Computed values

Compound & Space group & System & Functional & Remark & Highest zone-center phonon [cm⁻¹] & lab value \\
\hline
NiAs-type MoN & P63/mmc & -4.5% uniaxial strain along [1-100] & PET-OMAD-S (machine-learned potential) & without LO-TO splitting & 652 & - \\
LaRhSi$_{3}$ & I4mm & - & DFT (r2SCAN) & without LO-TO splitting & 361 & - \\
Ga & Cmce & - & DFT (PBEsol) & without LO-TO splitting & 240 & highest zone-centre phonon 246 cm⁻¹ (Raman scattering) \\
TiSiO$_{4}$ & P6$_{3}$ & - & SevenNet-0 (machine-learned potential) & without LO-TO splitting & 1119 & - \\